Crystal	Space group	experiment	Theory	Remark	Result
Fe	#225	Fe (Im-3m): longitudinal speed of sound 5920 m/s (acoustic wave velocities), transverse speed of sound 3230 m/s (from measured elastic properties), Debye temperature 477 K (compiled low-temperature limit); Fe (α, bcc, Im-3m): Poisson's ratio 0.29	GGA-PBEsol	doubtful	C44 273.1 GPa; Poisson's ratio (Voigt–Reuss–Hill average) 0.247; longitudinal wave velocity of the polycrystalline aggregate 7.876 km/s; polycrystalline transverse sound velocity 4.566 km/s; Debye temperature (elastic) 700.1 K
GeSi3C4	#156	-	PET-OMat-S+D3(BJ) (machine-learned potential)	-	C44 149.2 GPa
TaNbN2	#174	-	PET-OMat-S (machine-learned potential)	-	C44 180.8 GPa
ZnIn6SiN8	P3m1	-	GFN1-xTB (tight binding)	-	C44 25.68 GPa
In5Ga3Te8	#156	-	MACE-MPA-0+D3(BJ) (machine-learned potential)	-	C44 10.36 GPa; Poisson's ratio (Voigt–Reuss–Hill average) 0.238
SnGe2C	#156	-	vdW-DF	-	C44 -2.76 GPa
LaEuO3	#156	-	GGA-PBEsol	-	C44 66.80 GPa; max. atomic spin moment ms 6.036 μ_B; Poisson's ratio (Voigt–Reuss–Hill average) 0.340; longitudinal wave velocity of the polycrystalline aggregate 4.945 km/s; polycrystalline transverse sound velocity 2.435 km/s; Debye temperature (elastic) 329.8 K
In2GaAlS6	R3	-	MACE-MPA-0 (machine-learned potential)	-	C44 18.80 GPa; Poisson's ratio (Voigt–Reuss–Hill average) 0.359; longitudinal wave velocity of the polycrystalline aggregate 5.162 km/s; polycrystalline transverse sound velocity 2.421 km/s; Debye temperature (elastic) 297.1 K
Co3PdSi4	#146	-	MACE-MPA-0 (machine-learned potential)	-	C44 84.64 GPa; Poisson's ratio (Voigt–Reuss–Hill average) 0.322; longitudinal wave velocity of the polycrystalline aggregate 6.947 km/s; polycrystalline transverse sound velocity 3.558 km/s; Debye temperature (elastic) 525.2 K
4H diamond (C)	#194	C (Fd-3m): Vickers hardness 96 GPa; C (cubic, Fd-3m): transverse speed of sound 12.31 km/s (298 K, quasi-isotropic); C (diamond, Fd-3m): Poisson's ratio 0.068 (from Voigt-averaged single-crystal constants), longitudinal speed of sound 18200 m/s (natural diamond), Debye temperature 1850 K	GFN1-xTB (tight binding)	-	C44 454.7 GPa; Poisson's ratio (Voigt–Reuss–Hill average) 0.135; HV (empirical estimate) 77.14 GPa; longitudinal wave velocity of the polycrystalline aggregate 18.39 km/s; polycrystalline transverse sound velocity 11.95 km/s; Debye temperature (elastic) 2200 K
InSc3N4	P4/mmm	-	PET-OMat-S (machine-learned potential)	-	C44 130.5 GPa; Poisson's ratio (Voigt–Reuss–Hill average) 0.222; longitudinal wave velocity of the polycrystalline aggregate 8.094 km/s; polycrystalline transverse sound velocity 4.841 km/s; Debye temperature (elastic) 698.0 K
NiGeSTe	#160	-	PET-OMat-S (machine-learned potential)	-	C44 38.35 GPa; Poisson's ratio (Voigt–Reuss–Hill average) 0.313; longitudinal wave velocity of the polycrystalline aggregate 4.093 km/s; polycrystalline transverse sound velocity 2.135 km/s; Debye temperature (elastic) 266.5 K
InGaAl2O6	#164	-	MACE-MPA-0 (machine-learned potential)	-	C44 118.6 GPa; Poisson's ratio (Voigt–Reuss–Hill average) 0.295; longitudinal wave velocity of the polycrystalline aggregate 7.625 km/s; polycrystalline transverse sound velocity 4.114 km/s; Debye temperature (elastic) 623.7 K
Sn2SbCl	P-6m2	-	LDA	-	C44 25.04 GPa; Poisson's ratio (Voigt–Reuss–Hill average) 0.361; longitudinal wave velocity of the polycrystalline aggregate 3.339 km/s; polycrystalline transverse sound velocity 1.556 km/s; Debye temperature (elastic) 170.0 K
Nd2MnO4	#139	-	SevenNet-0 (machine-learned potential)	doubtful: it relaxed to a cell whose proportions differ from the given one's by over 8%	C44 26.26 GPa; Poisson's ratio (Voigt–Reuss–Hill average) 0.326; longitudinal wave velocity of the polycrystalline aggregate 5.269 km/s; polycrystalline transverse sound velocity 2.675 km/s; Debye temperature (elastic) 366.4 K
Ag	-	C44 46 GPa (single crystal, 300 K), Poisson's ratio 0.38 (298 K), longitudinal speed of sound 3704 m/s (293 K), transverse speed of sound 1690 m/s (fcc), Debye temperature 212 K	rev-vdW-DF2	-	C44 46.45 GPa; Poisson's ratio (Voigt–Reuss–Hill average) 0.363; longitudinal wave velocity of the polycrystalline aggregate 3.698 km/s; polycrystalline transverse sound velocity 1.714 km/s; Debye temperature (elastic) 221.4 K
Ga6AlSb7	#146	-	SevenNet-l3i5 (machine-learned potential)	-	C44 15.40 GPa
Mg3SeTe2	#156	-	PET-OMAD-S (machine-learned potential)	-	C44 9.75 GPa
Ga5Sb4As	#119	-	PET-MAD-S 1.6 (machine-learned potential)	-	C44 41.51 GPa; Poisson's ratio (Voigt–Reuss–Hill average) 0.244; HV (empirical estimate) 4.819 GPa; longitudinal wave velocity of the polycrystalline aggregate 4.148 km/s; polycrystalline transverse sound velocity 2.415 km/s; Debye temperature (elastic) 263.8 K
CaSrSn2O6	#123	-	rigid-ion Morse (force field)	-	C44 83.08 GPa; Poisson's ratio (Voigt–Reuss–Hill average) 0.254; longitudinal wave velocity of the polycrystalline aggregate 6.953 km/s; polycrystalline transverse sound velocity 3.994 km/s; Debye temperature (elastic) 558.9 K
SrCuN	#194	-	GGA-PBEsol	-	C44 51.26 GPa; Poisson's ratio (Voigt–Reuss–Hill average) 0.278; longitudinal wave velocity of the polycrystalline aggregate 5.135 km/s; polycrystalline transverse sound velocity 2.847 km/s; Debye temperature (elastic) 385.2 K
Ti3B2Si	P63/mmc	-	PET-OMAD-S (machine-learned potential)	-	C44 129.6 GPa
InGaAlAs3	#156	-	SevenNet-l3i5 (machine-learned potential)	-	C44 24.97 GPa
Ga2NP	#115	-	GGA-PBE	-	C44 81.60 GPa
MgSnN2	#156	-	revPBE	doubtful	C44 45.55 GPa; Poisson's ratio (Voigt–Reuss–Hill average) 0.283; longitudinal wave velocity of the polycrystalline aggregate 6.073 km/s; polycrystalline transverse sound velocity 3.341 km/s; Debye temperature (elastic) 448.7 K
Re2CuGa	#123	-	PET-OMat-S (machine-learned potential)	-	C44 152.2 GPa; Poisson's ratio (Voigt–Reuss–Hill average) 0.374
TaSi3C4	#156	-	PET-OMat-S (machine-learned potential)	-	C44 72.70 GPa; Poisson's ratio (Voigt–Reuss–Hill average) 0.258; longitudinal wave velocity of the polycrystalline aggregate 7.873 km/s; polycrystalline transverse sound velocity 4.499 km/s; Debye temperature (elastic) 660.7 K
Cd2HgS2Te	#156	-	Stillinger-Weber (force field)	-	C44 24.93 GPa; Poisson's ratio (Voigt–Reuss–Hill average) 0.289; longitudinal wave velocity of the polycrystalline aggregate 3.759 km/s; polycrystalline transverse sound velocity 2.048 km/s; Debye temperature (elastic) 225.4 K
rock-salt ScBi	Fm-3m	-	RPBE	-	C44 19.53 GPa
NaLiTa2O6	#146	-	SevenNet-l3i5 (machine-learned potential)	-	C44 58.27 GPa; Poisson's ratio (Voigt–Reuss–Hill average) 0.241; longitudinal wave velocity of the polycrystalline aggregate 5.250 km/s; polycrystalline transverse sound velocity 3.068 km/s; Debye temperature (elastic) 446.2 K
GaBAsSb	#156	-	MACE-MPA-0 (machine-learned potential)	doubtful: the cell is unstable against strain in DFT	C44 5.88 GPa
AuPd3In4	P3m1	-	MACE-MPA-0 (machine-learned potential)	-	C44 11.95 GPa